Simulation summary

Ce1 Ru2 Si2 (space group I4/mmm)
functional: r2SCAN+D3
cell volume per atom: 16.9 Å³ per atom
experiment: volume = 17.15 Å³/atom (diffraction)

Pt (space group Fm-3m)
functional: LAK
cell volume per atom: 16.2 Å³ per atom
experiment: volume = 15.08 Å³/atom (diffraction)

LuSi (lutetium monosilicide) (space group Cmcm)
functional: r2SCAN meta-GGA
cell volume per atom: 19.9 Å³ per atom

Ag2VI3O11 (space group Pbca)
functional: HSE06+D3
cell volume per atom: 14.0 Å³ per atom

Bi7 F11 O5 (space group C2)
functional: HSE06+D3
cell volume per atom: 14.5 Å³ per atom
experiment: volume = 14.85 Å³/atom (293 K, diffraction)

NdB₄ (neodymium tetraboride) (space group P4/mbm)
functional: vdW-DF-cx
cell volume per atom: 10.7 Å³ per atom
experiment: volume = 10.56 Å³/atom (diffraction)

La3CuO2S3 (space group Pnma)
functional: revPBE
cell volume per atom: 19.9 Å³ per atom
experiment: volume = 19.20 Å³/atom (diffraction)

Ge1 In2 Na2 Se6 (space group Cc)
functional: r2SCAN+D3
cell volume per atom: 28.3 Å³ per atom
experiment: volume = 28.33 Å³/atom (293 K, diffraction)